Formula; Symmetry; Case; Method; Volume [Å3/atom]; observed
TaNbCo3Ag; R3m; -; GGA-PBEsol; 13; -
B4N3P; Cm; under biaxial strain of -1.5% in the (001) plane; r²SCAN; 7; -
TaIrPtNi; Pmmm; -; MACE-MPA-0 (machine-learned potential); 15; -
Na3AlAs2; Ibam; -; GGA-PBEsol; 24; -
Y2CuZn; P4/mmm; -; HSE; 22; -
TiMoSSe3; P3m1; under biaxial strain of +1.6% in the (0001) plane; HSE06+D3(BJ); 20; -
Sc2CSe; P63/mmc; -; PET-OMAD-S (machine-learned potential); 16; -
scandium sesquiselenide; Pnma; -; vdW-DF3-opt1; 21; -
SrCaLi2P2; P-3m1; -; PET-OMAD-S (machine-learned potential); 20; -
Ga2S3; Fddd; -; PET-OMAD-S (machine-learned potential); 19; Ga2S3 (Cc): volume = 21.34 Å³/atom (294 K, diffraction)
KLa2NbO6; C2/m; -2% biaxial strain in the (001) plane; GGA-PBEsol; 15; -
Ca2HfVSb4; P2/m; -; GGA-PBEsol; 26; -
Ti6In2N; P-3m1; -; HSE12s; 16; -
NbPd3Zn2; P4/mmm; -; GGA-PBEsol; 14; -
HfSi2GeO8; Cmm2; -; LDA; 9; -
Ca4Ru; Pm-3m; -; HSE; 35; -